{"compound": "ordered Cd0.5Zn0.5S0.5Se0.5", "space_group": "Pmm2, no. 25", "method": "GW (G₀W₀@PBEsol)", "calculated lowest direct bandgap [eV]": 1.555, "expt.": "Cd0.5Zn0.5S0.5Se0.5 (wurtzite, P63mc): band gap 2.43 eV (film, 300 K, optical transmission)"}
{"compound": "Ag2SeP", "space_group": "R-3m", "method": "PET-OMat-S (machine-learned potential)", "B_0 [GPa]": 90}